First-principles data

Calculations on trigonal Pb6S5Se(10-10) surface (space group P-3m1) (7.3-Å-thick slab) with HSE06 yield an ionization energy of 5.48 eV.

With LDA, we obtain for tetragonal In5PAs4(100) surface (space group I-4m2) (4.3-Å-thick slab) an ionization energy of 5.24 eV.

Calculations on the (11-20) surface of MgZnO2 (space group R-3m) (6.0 Å film) with PBE yield an ionization energy of 4.63 eV.

Calculations on trigonal LaYO3(11-20) surface (space group P3m1) (5.7-Å-thick slab) with PBEsol yield an ionization energy of 3.89 eV.

With PBE+D3, we obtain for a freestanding sheet of Ga6Te3Se2S (remark: doubtful) an ionization energy of 5.48 eV.

Calculations on a freestanding sheet of alpha-PtO2 (space group P-3m1) (2 ML) with LDA yield an ionization energy of 7.41 eV.

Calculations on the (001) surface of Ge (space group P43212) (5.4 Å film, hydrogen-capped) with PBEsol yield an ionization energy of 5.19 eV.

Calculations on tetragonal PbSn4Se5(100) surface (space group I4/mmm) (8.6-Å-thick slab) with LDA yield an ionization energy of 4.86 eV.

Calculations on a freestanding sheet of VReSe4 with PBE yield an ionization energy of 5.16 eV.

Calculations on orthorhombic Al3As2Sb(100) surface (space group Imm2) (8.3-Å-thick slab) with LDA yield an ionization energy of 5.38 eV.

Calculations on the (010) surface of HfSiO4 (space group Cmmm) (6.5 Å film) with HSE06@PBE yield an ionization energy of 8.62 eV.

Calculations on a freestanding sheet of monoclinic Bi2Br3I3 (space group Cm) (thickness 1 layer) with r²SCAN+rVV10 (remark: doubtful) yield an ionization energy of 6.92 eV.

With HSE06@PBE, we obtain for defect stannite ZnIn2Se4(101) surface (5.1-Å-thick slab) an ionization energy of 6.80 eV.

Calculations on a (0001) film of Si3N4 (about 7 Å thick, with As for the outermost N) with HSE06@PBE yield an ionization energy of 5.84 eV.

Calculations on a freestanding sheet of Sb2SeTe2 with revPBE (remark: doubtful) yield an ionization energy of 5.32 eV.

With LDA, we obtain for a freestanding sheet of CdI2-type HfS2 (2 ML) an ionization energy of 6.36 eV.

With PBE, we obtain for a sheet of Ge2SSe (space group P21/m) (1 layer) an ionization energy of 4.61 eV. In experiments on Ge2SSe (alloy, Pnma), the ionisation energy is 5.6 eV (XPS).

With PBEsol+D3, we obtain for a freestanding sheet of monoclinic In3AlGa2S3Se3 (space group Cm) (thickness 1 layer) (remark: doubtful) an ionization energy of 5.54 eV.

With PBE, we obtain for rhombohedral PbSnSe2(11-20) surface (space group R-3m) (4.3-Å-thick slab) an ionization energy of 4.69 eV.

With PBE0@PBE, we obtain for a freestanding sheet of rhombohedral InTe (space group R3m) (3 ML) (remark: doubtful) an ionization energy of 5.38 eV.

Calculations on a neutral vacant Se site in a sheet of GeAsSe (simulation box of 24 atoms) with PBEsol (remark: doubtful) yield an ionization energy of 5.63 eV.

Calculations on a sheet of MoO3-II (space group P21/m) (1 layer) with LDA yield an ionization energy of 8.42 eV. Measurements on MoO3 (Pnma) find an ionisation energy of 9.5 eV.

With PBE, we obtain for the (110) surface of BN (space group F-43m) (5.1 Å film) an ionization energy of 6.46 eV.

Calculations on tetragonal Mg3Zn2O5(110) surface (space group I4/mmm) (6.4-Å-thick slab) with WC yield an ionization energy of 4.60 eV.

With HSE06@PBE, we obtain for a freestanding sheet of rhombohedral Sb2Se2Te (space group R3m) (3 ML) (remark: doubtful) an ionization energy of 4.36 eV.

Calculations on a thin film exposing the (110) face of AlAs (about 12 Å thick, with phosphorus in place of the outermost arsenic) with r2SCAN yield an ionization energy of 5.63 eV.

Calculations on a freestanding sheet of rhombohedral Hf2N2ClBr (space group R3m) (thickness 1 layer) with r²SCAN+rVV10 (remark: doubtful) yield an ionization energy of 6.65 eV.

With HSE06@PBE, we obtain for a freestanding sheet of monoclinic AlSe (space group C2/m) (5 ML) an ionization energy of 5.26 eV.

With PBE, we obtain for cubic LaOF(110) surface (space group F-43m) (6.1-Å-thick slab) an ionization energy of 4.46 eV.

Calculations on the (10-10) face of cinnabar (HgS) (11.9-Å-thick slab) with HSE06 yield an ionization energy of 6.56 eV. Experiment gives HgS (phase not stated) an ionisation energy of 5.9 eV (photoelectric threshold).

With LDA, we obtain for beta-Ge3N4(0001) surface (7.7-Å-thick slab) an ionization energy of 6.21 eV.

Calculations on rhombohedral GaF3(10-10) surface (4.3-Å-thick slab) with HSE06@PBE yield an ionization energy of 11.81 eV.